Computed values

- cubic cadmium(II) sulfide (F-43m): PBE E_f -0.66 eV per atom; vs measured: formation enthalpy -148 kJ/mol (give or take 0.022, at 298 K, by oxide melt solution calorimetry)
- hexagonal Mn₃Ge (P6₃/mmc): HSE06 magnetic moment 1.06 Bohr magnetons per atom; vs measured: Mn3Ge (D0_22, I4/mmm): saturation moment per atom 0.23 μB (298 K, composition Mn3.4Ge)
- osmium diantimonide (OsSb₂) (Pnnm): LAK lattice parameter along the a axis 6.034 Å, b-axis lattice constant 6.815 Å, lattice constant c 3.307 Å; vs measured: a = 5.938, b = 6.696, c = 3.204 Å (298 K, diffraction, on the paper's own axes)
- Ce₆Si₄S₁₇ (P-1), on the r2SCAN structure: LC-ωPBE computed bandgap energy 8.61 eV; vs measured: band gap 2.56 eV (triclinic)
- Pb₅S₂I₆ (C2/m): optB86b-vdW volume per atom 35.7 Å³ per atom; vs measured: volume 35.26 Å³/atom (diffraction)
- strontium boride (SrB₆) (Pm-3m): AM05 volume per atom 10.4 Å³ per atom
- tantalum(III) chloride (TaCl₃) (C2/m): rev-vdW-DF2 magnetic moment 0.00 Bohr magnetons per atom
- covellite cupric sulfide (P6₃/mmc): r²SCAN+D3 lattice parameter along the a axis 3.749 Å, lattice constant c 16.217 Å; vs measured: a = 3.794, c = 16.341 Å (diffraction)